Calculated properties

When tetragonal sodium tetrathiophosphate is calculated with PBEsol, the E_f is -0.91 eV/atom. When skutterudite CeRu4Sb12 is calculated with PBEsol, the lattice parameter a is 9.250 angstrom. In the lab, it shows a = 9.266 Å (X-ray diffraction). When lutetium nickel borocarbide (I4/mmm) is calculated with PBEsol, Reuss's bound at 300 K, on the crystal relaxed again in that, the K0 is 199 GPa. When olivine-type Cd2GeO4 (Pnma) is calculated with r²SCAN0, the calculated E_gap is 3.98 eV. As measured, it has a band gap of 3.15 eV (powder, photoelectrolysis spectra). When LaCuOTe (P4/nmm) is calculated with HSE06, the calculated smallest direct gap is 2.29 eV. As measured, it has a band gap of 2.4 eV (powder, optical measurement). We ran PBE+D3 on α-tellurium(IV) oxide and found that its calculated E_gap is 2.89 eV. When it is measured, the band gap is 3.69 eV (powder, 295 K, diffuse reflectance). When niobium tin carbide MAX phase (P63/mmc) is calculated with PBE0, the lattice parameter a is 3.245 angstrom and the c lattice constant is 13.698 angstrom. Measurements on it find a = 3.241, c = 13.802 Å (211 MAX phase). We ran r2SCAN on half-Heusler GdPdBi and found that its modulus of elasticity in shear (isotropic) is 40.4 GPa, its aggregate Young's modulus is 104 GPa, its ν_iso is 0.294, its C11 is 138 GPa, its C12 is 57.7 GPa and its C13 is 57.7 GPa. Experiment gives GdPdBi (F-43m) a Young's modulus of 102 GPa (half-Heusler, polycrystal, spark plasma sintered, PEM). We ran r²SCAN+rVV10 with independent particles and G0W0's gap on galena (lead monosulfide) (on the r2SCAN+rVV10 structure) and found that its high-frequency dielectric constant ε∞ is 13.3. Experiment gives it an electronic permittivity of 18.4 (rock-salt). When Ba2YInTe5 (Cmc21) (on the r2SCAN+rVV10 structure) is calculated with HSE06, the calculated smallest direct gap is 1.40 eV. Experiment gives Ba2YInTe5 (Cmc21) a band gap of 1.36 eV (powder, diffuse reflectance). We ran HSEsol on marcasite-type iron diselenide and found that its calculated E_gap is 1.85 eV. In experiments on it, the band gap is 0.9 eV. We ran PBE on LB4 (I41cd) and found that its calculated smallest direct gap is 5.68 eV. Experiment gives it an optical gap of 7.3 eV (absorption edge). When scheelite-type lead molybdenum oxide is calculated with HSE06, the calculated smallest direct gap is 4.12 eV. When YFe3 (R-3m) is calculated with r²SCAN+D3, the E_f is 0.01 eV/atom. When Ba2YCu3O7 (Pmmm) is calculated with SCAN (remark: without LO-TO splitting), the top zone-centre optical mode is 581 cm^-1. We ran HSEsol on Ba2InSbSe5 (Cmc21) and found that its lattice parameter a is 4.261 angstrom, its b is 18.927 angstrom and its c lattice constant is 13.061 angstrom. Experimentally, it has a = 4.305, b = 18.968, c = 13.034 Å (153 K, diffraction, on the paper's own axes).